Computed values

At the DFT-r2SCAN level, Cu1 P3 Si2 [Imm2, orthorhombic] (pressure: 3 GPa) shows a longest Cu–neighbour distance in the first coordination sphere of 2.240 angstrom and a relative volume variation of -2.620 %.

Experiment gives In4 Te3 (Pnnm) a volume of 31.62 Å³/atom (diffraction). According to vdW-DF3-opt1, In4 Te3 [R-3m, rhombohedral] has an average volume per atom of 30.3 Å3/atom.

At the DFT-r2SCAN level, Cd2 O8 Sn3 [C2/m, monoclinic] (pressure: 1.5 GPa) shows a lowest zone-centre optic mode frequency (negative when imaginary) of 100.7 cm⁻¹, a relative permittivity εr (electronic contribution, averaged over directions) of 3.960 and a direction-averaged n(0) of 1.990.

According to DFT-PBEsol, P1 Sb1 Si1 Zn1 [I212121, orthorhombic] has an average volume per atom of 22.6 Å3/atom.

At the DFT-r2SCAN level, Fe1 Se1 Te1 [Pmn21, orthorhombic] shows a cell parameter a of 3.743 angstrom, a lattice parameter b of 5.008 angstrom, a unit-cell parameter c of 6.013 angstrom, a theoretical density of 7.733 g/cm³ and an avg. NN distance rNN of 2.447 angstrom.

At the SevenNet-l3i5 (machine-learned potential) level, Li3 Nb1 O9 Ta2 [Cmmm, orthorhombic] shows a formation energy of -2.49 eV atom⁻¹.

At the SOGGA level, Ga2 In3 P2 Sb3 [R3m, rhombohedral] shows a formation energy of -0.03 eV atom⁻¹.

Experiment gives O4 Ti1 Zn2 (cubic inverse spinel, Fd-3m) an optical gap of 3.56 eV (direct Tauc plot, phase assigned within multiphase powder, diffuse reflectance Tauc plot). At the vdW-DF-cx+U level, O4 Ti1 Zn2 [Pbam, orthorhombic] shows a calculated direct band gap of 2.964 eV.

According to SOGGA, Sr2IrH5 [I4mm] has a formation energy of -0.62 eV atom⁻¹.

At the DFT-r2SCAN level, Cd2 Ga1 Li1 Te4 [I-42m, tetragonal] shows an average volume per atom of 32.7 Å3/atom.

In experiments on unstrained Mn1 Rh1 (tetragonal CuAu (L1_0) type, P4/mmm), the ordered moment is 2.3 μB (for Mn, 77 K, neutron diffraction). According to AM05, Mn1 Rh1 [Pm-3m, cubic] ((110) plane strained biaxially by +2.4%) has an electronic density of states near the Fermi level (within about 0.2 eV) of 0.843 states/eV per atom, a Fermi-surface average of vF of 3.726 10⁵ m/s, a spin polarization P close to the Fermi level of 77.47 %, a largest atomic spin magnetic moment of 3.416 μ_B, an energy relative to the unstrained structure of 16.80 meV/atom and a ⟨σ∥⟩ (tension positive) of 8.002 GPa.

At the LC-ωPBE level, Cd1 F2 H2 O2 Sr1 [Pm, monoclinic] shows a calculated direct band gap of 10.56 eV.

At the PET-OMAD-S (machine-learned potential) level, Al4 As2 P1 Sb1 [I-4, tetragonal] shows an average volume per atom of 23.6 Å3/atom.

At the DFT-PBEsol level, Ba4 O3 [P-43m, cubic] ((111) plane strained biaxially by +2.4%) shows an energy relative to the unstrained structure of 5.516 meV/atom and a ⟨σ∥⟩ (tension positive) of 1.172 GPa.

According to DFT-PBEsol, W2Ru [P4/mmm] has an average volume per atom of 15.1 Å3/atom.

According to DFT-HSE06, Cu1 Mg2 Sc1 [F-43m, cubic] has a bulk modulus B of 57 GPa.